First-principles data

* monoclinic Sr<sub>2</sub>AuZn (P2<sub>1</sub>/m), -0.75% biaxial strain in the (001) plane: DFT (r2SCAN) volume per atom 30.2 A^3/atom
* tetragonal ordered PbSe<sub>0.5</sub>S<sub>0.5</sub> (P4/mmm): OFR2 volume per atom 27.2 A^3/atom
* LaLiCdAs2 (P3m1), -1.5% biaxial strain in the (0001) plane: DFT (PBEsol) volume per atom 22.8 A^3/atom
* monoclinic ordered In<sub>0.5</sub>Al<sub>0.5</sub>N (C2/m): PET-OMAD-S (machine-learned potential) volume per atom 10.5 A^3/atom
* RhPt3 (Pm-3m), -1.2% biaxial strain in the (001) plane: LAK volume per atom 15.5 A^3/atom
* LiBr (Pm-3m): PET-OMAD-S (machine-learned potential) volume per atom 20.8 A^3/atom; vs expt.: LiBr (Fm-3m): volume 20.81 Å³/atom (diffraction)
* B20-type manganese monogermanide: DFT (PBEsol) volume per atom 12.8 A^3/atom
* rhombohedral Ti<sub>2</sub>CoRuSi<sub>2</sub> (R3m): OFR2 volume per atom 15.3 A^3/atom
* orthorhombic Cs<sub>2</sub>CaClI<sub>3</sub> (Immm): BEEF-vdW volume per atom 49.2 A^3/atom
* trigonal In<sub>2</sub>AlNAs<sub>2</sub> (P-3m1): DFT (r2SCAN) volume per atom 17.8 A^3/atom
* tetragonal ordered Ba<sub>0.5</sub>Ca<sub>0.5</sub>O (P4/mmm): hybrid DFT (HSE06) volume per atom 18.0 A^3/atom
* monoclinic ordered Cu<sub>2</sub>Si<sub>0.5</sub>Ge<sub>0.5</sub>Te<sub>3</sub> (Cm), -1.6% biaxial strain in the (100) plane: MACE-MPA-0 (machine-learned potential) volume per atom 26.8 A^3/atom
* orthorhombic CrWN<sub>2</sub> (Pmm2), -1.6% biaxial strain in the (001) plane: DFT (r2SCAN) volume per atom 9.0 A^3/atom
* orthorhombic NbCo<sub>5</sub> (Cmmm), no spin: DFT (PBEsol) volume per atom 11.0 A^3/atom
* tetragonal CrZn (P4/nmm), spins up-down-up-down: DFT-LDA volume per atom 12.1 A^3/atom
* chalcopyrite magnesium silicon arsenide (I-42d): PBEsol+D3(BJ) volume per atom 22.7 A^3/atom
* monoclinic CoGeF<sub>4</sub> (C2/c), at 3 GPa: r²SCAN+rVV10 volume per atom 12.2 A^3/atom
* B2GaAl2N5 (I-4m2): PET-OMat-S+D3(BJ) (machine-learned potential) volume per atom 8.6 A^3/atom
* rhombohedral TlCrF<sub>6</sub> (R-3), -0.75% biaxial strain in the (0001) plane: r²SCAN+rVV10 volume per atom 12.8 A^3/atom
* trigonal Ta<sub>3</sub>Zr<sub>2</sub>CN<sub>4</sub> (P3m1): rVV10 volume per atom 11.9 A^3/atom
* trigonal In<sub>4</sub>Ga<sub>2</sub>P<sub>5</sub>As (P3m1), +1.5% uniaxial strain along [1-100]: GFN1-xTB (tight binding) volume per atom 25.1 A^3/atom
* cubic Ba<sub>2</sub>IrN<sub>6</sub> (Fm-3m): DFT (r2SCAN) volume per atom 15.2 A^3/atom
* rhombohedral TiZrCN (R3m): LAK volume per atom 11.5 A^3/atom
* tetragonal SrCu<sub>2</sub>SiS<sub>4</sub> (I-42m): DFT (PBEsol) volume per atom 19.2 A^3/atom